DFT results

crystal & space group & method & result & experiment \\
\hline
c-BAs & - & HSE06 hybrid DFT & atomic volume 13.6 Å^3/atom & volume 13.63 Å³/atom (diffraction) \\
Cs7CaTe5F23 & No. 2 & HSE06 hybrid DFT & computed direct gap E_g^dir 2.51 eV & - \\